Calculated properties

Compound & Space group & System & observed & Functional & Remark & Result \\
\hline
Pb6Se5(1 0 -1) slab & No. 12 & - & - & r²SCAN+rVV10 & - & E_vac − E_VBM 3.94 eV \\
ScMoB4 & No. 191 & - & - & r²SCAN & - & elastic shear modulus 221 GPa; Young's modulus 512 GPa \\
Ca6Al2O & No. 12 & - & - & HSE06 & without scattering by electrons or spins, k-mesh untested; metallic, and in good metals electrons carry most of the heat; the lattice part leaves out scattering by electrons, so may be too high & HSE06 lattice thermal conductivity in the a direction at 300 K from the phonon BTE 1.90 W m⁻¹ K⁻¹; BTE-calculated LTC along the b axis at 300 K using HSE06 1.61 W m⁻¹ K⁻¹; BTE-predicted c-direction phonon thermal conductivity κ_ph at 300 K in HSE06 1.62 W m⁻¹ K⁻¹; average isotopically pure lattice thermal conductivity at 300 K (BTE, HSE06) 1.77 W m⁻¹ K⁻¹; κ_ph at 300 K along the most thermally conductive direction, from the BTE at the HSE06 level 2.06 W m⁻¹ K⁻¹ \\
In4Sb3P & Pmm2 & - & - & r²SCAN+rVV10 & - & net spin moment 0.00 μB per atom \\
Nb2Ni3Se8 & Pbam & - & - & strained cells' stresses (r²SCAN) & - & longitudinal modulus M passed to AMSET 65 GPa \\
Nd2MgGe2 & No. 127 & - & - & r²SCAN & - & resistivity ρ at 300 K 55.6 micro-ohm cm \\
AgGaO2 & Pna21 & - & band gap = 2.18 eV (β, cristobalite structure) & HSE06 & - & computed direct band gap 1.96 eV \\
Mg2Cd2TeSe3 & No. 8 & - & - & HSE06 & - & computed direct band gap 1.99 eV \\
CuN3 & No. 141 & - & formation enthalpy = 281 kJ/mol & HSE06+D3 & - & formation energy per atom 0.66 eV/atom \\
Y3CuSiS7 & P63 & element: S, site: S3 & - & the Bethe-Salpeter equation for an X-ray absorption spectrum (on r²SCAN's bands) & at one of S's 3 sites & BSE absorption cross-section at the first S K-edge peak 0.22 Mb \\
inverse trirutile Cr2WO6 & P42/mnm & temperature: 300, grain: 50 & - & Boltzmann equation in r²SCAN & - & mean relative phonon linewidth at 300 K (BTE, r2SCAN) 0.93 %; relative coherence contribution to the lattice thermal conductivity at 300 K (BTE, r2SCAN) 1.64 % \\
HfZr2N4(0 0 1) slab & No. 63 & - & - & r²SCAN & may be polar & E_surf 1.69 J/m² \\
InAsTe3 & P21/m & - & - & r²SCAN+rVV10 & - & crystal density 6.30 g/cm3; ΔE vs. competing phases 25 meV/atom; crystal binding energy relative to isolated atoms 2.82 eV/atom \\
Cu8Fe2O5(PO4)4 & No. 12 & - & - & r²SCAN+U & - & cell volume per atom 11.9 Å³/atom \\
Nb8Fe & No. 69 & - & - & r²SCAN+rVV10 & - & width of the hyperbolic energy window 0.00 eV; CIELAB chroma 3; L* 84; red–green coordinate a* 0.00; b* 3; smallest eigenvalue of the plasma frequency tensor 3.99 eV \\
In5SnSb3Te & No. 1 & - & - & Boltzmann equation in r²SCAN+rVV10 & - & relative coherence contribution to the lattice thermal conductivity at 300 K (BTE, r2SCAN) 1.88 %; mean relative phonon linewidth at 300 K (BTE, r2SCAN) 1.42 % \\